Simulation summary

an optimally tuned hybrid with spin-orbit coupling gives ThCu2Ba2S5 [C2/m] a calculated energy gap of 2.19 eV. In experiments on ThCu2Ba2S5 (C2/m), the band gap is 1.86 eV (single crystal, single-crystal optical measurement).
hybrid DFT (HSE06) predicts that NaMgH3 [Pnma] has a calculated energy gap of 4.58 eV.
hybrid DFT (HSE06) gives GaBe2CuSe4 [I-4] a calculated energy gap of 2.53 eV.
r2SCANh gives SbAsSe3 [P2_1/c] a calculated energy gap of 2.21 eV.
G0W0 with spin-orbit coupling predicts that Tl3AsSe3 [R3m] has a calculated energy gap of 1.26 eV. In the lab, it shows a band gap of 1.3 eV.
hybrid DFT (HSE06) gives VCrScSe4 [Cm] a calculated energy gap of 1.45 eV.
DFT (r2SCAN) gives BeAg2GeO4 [I-4] a calculated energy gap of 1.04 eV.
DFT (r2SCAN) predicts that Ga2Mn6C [Fm-3m] has a calculated energy gap of 0.00 eV.
hybrid DFT (HSE06) gives Cu2SiSe3 [Cc] a calculated energy gap of 1.50 eV.
hybrid DFT (HSE06) predicts that Ti3La4O12 [R-3] has a calculated energy gap of 4.57 eV. Measurements on Ti3La4O12 (R-3) find a band gap of 3.95 eV (powder, diffuse reflectance onset).
rev-vdW-DF2 gives XeF2N2O4 [P-1] a calculated energy gap of 2.40 eV.
TASK predicts that Zn2Na2O3 [P2_1/c] has a calculated energy gap of 2.76 eV.
G0W0 with spin-orbit coupling predicts that ZrSnS3 [Pnma] has a calculated energy gap of 1.53 eV. Measurements on it find a band gap of 1.16 eV (powder, optical measurement).
DFT (r2SCAN) gives Ba3Te2O9 [P6_3/mmc] a calculated energy gap of 3.40 eV.
hybrid DFT (HSE06) predicts that V4MgO10 [Amm2] has a calculated energy gap of 1.90 eV.
r2SCANh gives Ti2Zr3Pb5O15 [Cm] a calculated energy gap of 3.84 eV.
hybrid DFT (HSE06) predicts that Al5As3Se3 [Pmm2] has a calculated energy gap of 2.08 eV.
hybrid DFT (HSE06) gives IrAgK2Cl6 [P-3m1] a calculated energy gap of 3.27 eV.
hybrid DFT (HSE06) gives MgSm2Se4 [Fd-3m] (remark: 4f levels left out) a calculated energy gap of 1.93 eV.
DFT (r2SCAN) predicts that ZrLa2O5 [Pnma] has a calculated energy gap of 3.12 eV.
evGW0 predicts that AlGaSb2 [R3m] has a calculated energy gap of 1.16 eV.
DFT (r2SCAN) predicts that CsCr2Se4 [P2/m] has a calculated energy gap of 0.00 eV.
hybrid DFT (HSE06) gives GdNbO4 [C2/c] a calculated energy gap of 5.25 eV. Experimentally, it has a band gap of 4.93 eV (monoclinic fergusonite, powder, UV-vis diffuse reflectance).
hybrid DFT (HSE06) gives Ca3SnSe4 [R-3m] a calculated energy gap of 2.07 eV.
hybrid DFT (HSE06) predicts that CuTbOS [P4/nmm] (remark: 4f levels left out) has a calculated energy gap of 2.73 eV.
hybrid DFT (HSE06) predicts that PtNiF6 [R-3] has a calculated energy gap of 4.27 eV.
hybrid DFT (HSE06) predicts that LaCO [C2/m] has a calculated energy gap of 4.34 eV.
G0W0 with spin-orbit coupling gives Ti2Bi2O7 [Fd-3m] a calculated energy gap of 3.59 eV. Measurements on it find a band gap of 2.8 eV (pyrochlore, approximate).
DFT (r2SCAN) gives CaPt6P2 [Pa-3] a calculated energy gap of 0.00 eV.
r2SCAN+rVV10 predicts that CaRbAs [P4/nmm] has a calculated energy gap of 1.87 eV.
hybrid DFT (HSE06) predicts that SnHgCuAgS4 [I-4] has a calculated energy gap of 0.93 eV.
DD-r2SCANH with spin-orbit coupling gives ZrSi2O6 [C2/c] a calculated energy gap of 8.80 eV.